DFT results

Formula	Symmetry	System	Method	Remark	Result	expt.
antifluorite K2ReBr6	Fm-3m	+1.2% biaxial strain in the (001) plane	CHGNet 0.3.0 (machine-learned potential)	not the ground state	E_strained − E_unstrained 0.190 meV per atom; average in-plane stress (tensile positive) 0.062 GPa	-
lonsdaleite-type elemental tin	-	-	LDA	without LO-TO splitting	highest Γ-point phonon frequency 196 1/cm	Sn (β-Sn, I41/amd): highest zone-centre phonon 126.6 cm⁻¹ (Γ5 mode, zero-pressure value of fit to pressure data, Raman spectroscopy)
strontium hafnium zirconium oxide Sr3HfZr2O9	No. 123	+2% strain applied along the [001] axis	r2SCAN	-	hole effective mass m_h* harmonically averaged over directions 1.317 m₀; E_strained − E_unstrained 5.178 meV per atom; uniaxial stress σ (positive in tension) 5.866 GPa	-
potassium aluminum telluride KAlTe2	No. 140	-	PBEsol	-	cell parameter a 8.504 Å; length of lattice vector c 6.902 Å; density ρ 4.275 g/cm^3; mean nearest-neighbor separation 2.852 Å; shortest Al–neighbor distance in the first coordination shell 2.653 Å; maximum first-shell Al–neighbour separation r_max 2.653 Å	-
strontium magnesium tungstate	No. 87	under biaxial strain of +2% in the (001) plane, other dimensions fixed	HSE06@PBE	-	computed energy gap 4.75 eV	unstrained Sr2MgWO6 (I4/m): band gap 3.6 eV (powder, diffuse reflectance)
In2AlSbAs2	No. 156	-	MACE-MPA-0 (machine-learned potential)	-	modulus of rigidity (Hill average) 18.97 GPa; Hill-averaged Young's modulus 50.15 GPa; stiffness matrix element C11 77.07 GPa; stiffness matrix element C12 33.80 GPa; stiffness matrix element C13 28.32 GPa; stiffness matrix element C33 87.37 GPa	-
Li2NbAsO6	R3	-	PBE	-	ε(0) 18.2	-
ordered Ga0.75Al0.25N	No. 26	-	PBE	-	maximum first-shell N–neighbour separation r_max 1.989 Å	-
Al3AsSb2	No. 156	under biaxial strain of -1.5% in the (11-20) plane	PET-MAD-S 1.6+D3(BJ) (machine-learned potential)	-	volume 26.3 Å³/atom	-
MoAsF	R3m	-	r2SCAN	doubtful	hole effective mass m_h* harmonically averaged over directions 1.640 m₀	-
TiBrCl	No. 129	-	PET-OMat-S (machine-learned potential)	-	volume 22.8 Å³/atom	-
LiMgZnMn3O8	R3m	-1.5% biaxial strain in the (0001) plane	PBEsol	-	cell parameter a 5.631 Å; length of lattice vector c 14.65 Å; density ρ 4.822 g/cm^3; mean nearest-neighbor separation 1.905 Å; shortest Mg–neighbor distance in the first coordination shell 2.023 Å; maximum first-shell Mg–neighbour separation r_max 2.032 Å	-
ordered Ge0.5Si0.5O2	No. 4	under biaxial strain of +3% in the (001) plane	PBE	-	computed E_g (direct) 4.338 eV	-
Ba4ZnCdSn2	R-3m	-	LDA	doubtful: it includes the strain energy of another functional's geometry	formation energy per atom -0.47 eV atom⁻¹	-
Ca-Mg-Bi compound CaMg2Bi2	No. 164	-	SevenNet-l3i5+D3(BJ) (machine-learned potential)	-	stiffness matrix element C44 17.22 GPa; isotropic Poisson ratio (VRH) 0.332; longitudinal wave speed c_L in a polycrystal 3.219 km s⁻¹; v_t (polycrystal) 1.615 km s⁻¹; Debye temperature from elastic constants 175.0 K	-
ordered Cd0.5Mg0.5S	No. 156	-	PBE	-	lowest zone-centre optic mode frequency (negative when imaginary) 64.04 1/cm	-
titanium nickel silicide TiNiSi4	No. 38	P = 7.5 GPa	r2SCAN	doubtful: the average over energy may be far from the value at the Fermi level itself, and can even change the other way	mean density of states in a window of roughly ±0.2 eV centred on E_F 0.511 states/eV per atom	-
tetragonal palladium monoxide	No. 131	-	MACE-MPA-0 (machine-learned potential)	-	formation energy per atom -0.58 eV atom⁻¹	formation enthalpy -120 kJ/mol
hafnium vanadium oxide HfVO4	No. 119	relaxed from F222	PBEsol	-	density ρ 6.657 g/cm^3; mean nearest-neighbor separation 1.947 Å; cell parameter a 3.840 Å; length of lattice vector c 9.926 Å; shortest interatomic distance involving V 1.930 Å	-
ordered In0.375Ga0.625P	No. 6	-	PET-OMat-S (machine-learned potential)	-	volume 22.8 Å³/atom	-
ordered HgSe0.5Te0.5	No. 166	-	LDA	-	volume 24.5 Å³/atom	-
Si3C5	No. 215	under biaxial strain of -1.5% in the (001) plane	PBE	-	density ρ 3.301 g/cm^3; mean nearest-neighbor separation 1.732 Å; shortest C–neighbor distance in the first coordination shell 1.653 Å; maximum first-shell C–neighbour separation r_max 1.865 Å; strain perpendicular to the (001) plane 0.848 %	-
GeSi2	P-3m1	+2.4% uniaxial strain along [1-100]	HSE06@PBE	-	computed energy gap 0.97 eV	-
AlB3P4	No. 215	+1.5% strain applied along the [111] axis	GFN1-xTB (tight binding)	-	volume 14.5 Å³/atom	-